| formula | symmetry | case | method | remark | result | measured |
|---|---|---|---|---|---|---|
| Ti2Al2N | P-3m1 | - | r²SCAN+D4 | - | density 4.01 g/cm³; energy above competing phases 129 meV/atom; states at Fermi level 0.66 per eV per atom | - |
| Mn2Fe2AsS | Cmcm | - | DFT-r2SCAN | - | shear modulus 47 GPa; Young's modulus 121 GPa | - |
| Li3TaMo2Os2Ir4 | P-3m1 | - | r²SCAN+rVV10 | - | bulk modulus 260 GPa | - |
| CrVO4 | Cc | - | r²SCAN+U | - | shear modulus 80 GPa; Young's modulus 202 GPa | - |
| GeO2 | I4/m | - | DFT-HSE06 | - | volume 11 Å³ per atom | GeO2 (P42/mnm): volume 9.21 Å³/atom (diffraction) |
| KBa3Ti2Nb2O12 | P-4m2 | - | G0W0 from r²SCAN | - | narrowing of the bands at the Fermi level by G0W0 from r2SCAN 3 %; occupied bandwidth by G0W0 from r2SCAN 0.34 eV; quasiparticle weight Z at the Fermi level by G0W0 from r2SCAN 0.59 | - |
| KFe2Al3Te2 | P2/c | double counting: fixed, bands: r2scan, kelvin: 600, wavelength: 5000 | r²SCAN+DMFT at 600 K with no U on the anions and a fixed double counting, paramagnetic, from the conductivity under 0.5 eV | - | plasma energy of the conductivity under 0.5 eV by DMFT 2.06 eV | - |
| RaO | P6_3/mmc | - | DFT-HSE06 | - | calculated least direct gap 3.43 eV | - |
| Mg2Sb2Te5 | P-3m1 | - | DFT-r2SCAN | - | bulk modulus 26 GPa | - |
| CuPt-ordered InAs0.5P0.5 | - | temperature: 300 | Boltzmann equation in r²SCAN | - | mean lattice thermal conductivity at 300 K by the Boltzmann equation in r2SCAN 35.28 W/(m K); lattice thermal conductivity in its worst direction at 300 K by the Boltzmann equation in r2SCAN 35.10 W/(m K); ratio of the best direction's lattice thermal conductivity to the worst's at 300 K by the Boltzmann equation in r2SCAN 1.01; mean width of the phonons, as a share of their frequency, in r2SCAN at 300 K 0.8 %; share of the lattice thermal conductivity that is tunnelling between modes at 300 K by the Boltzmann equation in r2SCAN 0.16 % | - |
| MgFe2PdO6 | R3 | gap: own, wavelength: 589, thickness: 200 | r²SCAN+U with independent particles and r²SCAN+U's gap, where absorption reaches 1 per μm | - | photon energy at which absorption reaches 1 per μm 1.63 eV | - |
| Al2GeSe | I-42d | - | r²SCAN+rVV10 | - | magnetic moment 0.0 μB per atom | - |
| BeGe2Si3As2 | P-4m2 | - | DFT-r2SCAN | - | density 4.00 g/cm³; energy above competing phases 23 meV/atom; cohesive energy 4.04 eV/atom | - |
| alpha-Bi2O2(SeO3) | Aem2 | - | r²SCAN+rVV10 | - | bulk modulus 51 GPa | - |
| Fe2Ga3N5 | Cmc2_1 | - | DFT-r2SCAN | - | bulk modulus 186 GPa | - |
| GdAu3O6(4-3-11) surface | R-3 | - | DFT-r2SCAN | may be polar | surface energy 1.1 J/m² | - |